Simulation summary

With r2SCAN, we obtain for a (100)-oriented CrPd5As surface [P4/mmm] (CrPd2 termination above Pd3As and, on the other side, Pd3As termination above CrPd2) a mean surface energy γ of 1.49 J m-2 and a mean direction-averaged surface stress (tensile positive) of 1.4 N/m.

Calculations on a (11-2)-oriented SrHfV2O8 surface [C2/m] (O termination above O) with r2SCAN yield a calculated band gap energy at the crystal face of 2.88 eV.

Calculations on a (010)-oriented Cu2HgSiTe2Se2 surface [Fmm2] (half a plane of Cu termination above Te) with r2SCAN+rVV10 yield an out-of-plane displacement of outer copper atoms (positive away from the slab centre) of -0.98 Å.

Calculations on an As antisite on the Ga site in Ga4Sb3As [P-43m] (in the growth regime where the defect forms most readily) with r2SCAN+rVV10 with HSE06 band edges (remark: further charges may be stable) yield a defect formation energy ΔH_D,q (q = +2, E_F = E_V) of 1.54 eV, a defect formation energy ΔH_D,q (q = +1, E_F = E_V) of 1.49 eV and a defect formation energy ΔH_D,q (q = 0, E_F = E_V) of 1.77 eV.

Calculations on a (011)-oriented alpha-Ca(BH4)2 surface [Fddd] (B termination above 3 H) with r2SCAN yield an out-of-plane displacement of outer boron atoms (positive away from the slab centre) of -0.15 Å.

Calculations on the (001) surface of Gd4Al4O11 [Pm] (ending in 2 O over Gd and Al2O, from the bulk band edges) with HSE06 yield an ionization potential (IP) of 3.97 eV.

Calculations on an As antisite on the Ga site in CuPt-ordered GaAlAs2 with DD-RSH-CAM yield a (2+/+) level relative to the valence band maximum of 0.72 eV, a (2+/+) level's depth below the conduction band minimum of 1.20 eV, a (+/0) level relative to the valence band maximum of 1.09 eV and a (+/0) level's depth below the conduction band minimum of 0.83 eV.

With r2SCAN with HSE06 band edges, we obtain for a H interstitial defect in Y2OS2 [P2_1/c] a (+/-) level relative to the valence band maximum of 1.97 eV and a (+/-) level's depth below the conduction band minimum of 1.61 eV.

With HSE06, we obtain for a (001)-oriented MgMo2O7 surface [P2_1/c] (O termination above half a plane of O and Mo, from the bulk band edges) a conduction band minimum below the vacuum level of 4.91 eV.

With r2SCAN+U, we obtain for a neutral O vacancy in TiVO3 [R-3] (O-rich conditions) a defect formation energy of 6.35 eV.

Calculations on LaIr3B2 [P6/mmm] with r2SCAN yield a mean atomic volume of 13.9 Å3/atom. As measured, LaIr3B2 (P6/mmm) has a volume of 13.82 Å³/atom (diffraction).

Calculations on Zr-site Al in HfZr3O8 [P1] (position 1a, x/a = 0.53, y/b = 1.0, z/c = 0.5) with r2SCAN with HSE06 band edges (remark: further charges may be stable) yield a PL FWHM (300 K, electron capture, initial charge 0) of 0.68 eV.

Calculations on a (10-11)-oriented MgGeO3 ilmenite surface (O termination above Ge, from the bulk band edges) with HSE06 yield an ionization potential (IP) of 9.65 eV.

With HSE06, we obtain for a (001)-oriented Bi2InCrO6 surface [P2_1/c] (BiO termination above O, from the bulk band edges) a conduction band minimum below the vacuum level of 2.15 eV.

Calculations on interstitial Sc in MgSc2S4 [Fd-3m] with r2SCAN with HSE06 band edges (remark: further charges may be stable) yield a (3+/2+) level relative to the valence band maximum of 1.75 eV, a (3+/2+) level's depth below the conduction band minimum of 0.89 eV, a (2+/+) level relative to the valence band maximum of 2.18 eV and a (2+/+) level's depth below the conduction band minimum of 0.45 eV.

Calculations on a neutral S vacancy in Mg4TeSe2S [P-4m2] (S-rich conditions) with r2SCAN+rVV10 yield a defect formation energy of 4.85 eV.